DFT-r2SCAN gives NbN in P-62m a compression modulus of 300 GPa. As measured, NbN (hexagonal epsilon-NbN, P63/mmc) has a bulk modulus of 373.3 GPa (ceramic, 300 K, ultrasonic interferometry).
DFT-r2SCAN predicts that ScMgAl2 in P4/mmm, No. 123 has a compression modulus of 75 GPa.
DFT-r2SCAN gives RbLiScIn3Te6 in R3m, No. 160 a compression modulus of 37 GPa.
r2SCAN+U predicts that Gd3BiTi4O14 in P2_1, No. 4 has a compression modulus of 161 GPa.
r2SCAN+rVV10 predicts that La2RuN3 in Immm has a compression modulus of 163 GPa.
DFT-PBEsol predicts that ScZr4NbN6 in C2/m has a compression modulus of 270 GPa.
DFT-r2SCAN gives Ba2Mn3GaGeAs3 in P1, No. 1 a compression modulus of 48 GPa.
DFT-PBEsol gives B2 NiGa a compression modulus of 178 GPa.